When the (213̄2) face of BaBe₅ (No. 191) is calculated with PBEsol, the surface energy γ is 0.37 J m-2.

We ran r²SCAN on Pd₄GaTh₂O₃ (No. 139) and found that its modulus of elasticity in shear is 55 GPa and its Young modulus is 148 GPa.

When Li₂Pb₂O₅ (No. 12) (no spin) is calculated with r²SCAN, the calculated band gap is 1.03 eV.

We ran r²SCAN on Ca₇Sn₂Bi₂ (No. 166) and found that its formation energy from the elements is -0.88 eV per atom.

We ran r2SCAN+rVV10 on Mo8BS16Br3 (R32) and found that its compression modulus is 43 GPa.

When Li₁₂Ca₂La₂Te₃ (No. 166) is calculated with r²SCAN, the middle principal plasma frequency normalised by the highest is 1, the planar-surface α_s is 42 %, the visible light transmittance of a film 10 nm thick is 75 %, the plasmonic figure of merit −ε′/ε″ at 800 nm is 2.37, the optical reflectance for 800 nm light is 78 % and the reflectivity difference ΔR between polarisations at λ = 800 nm is 5 points.

When SiO₂ (No. 9) is calculated with PBEsol, the maximum longitudinal piezoelectric constant e_33 is 0.13 C m⁻², the highest piezoelectric coupling k² for thickness-longitudinal vibration is 0.9 %, the maximum thickness-shear electromechanical coupling coefficient k² is 1.8 %, the maximum e31,f is 0.16 C m⁻² and the maximum energy harvesting figure of merit e31,f²/ε is 0.7 GPa.

In experiments on LiMoN2 (R3), the formation enthalpy is -390 kJ/mol (high-temperature calorimetry). When LiMoN2 (R3m) is calculated with r²SCAN, the formation energy from the elements is -0.61 eV per atom.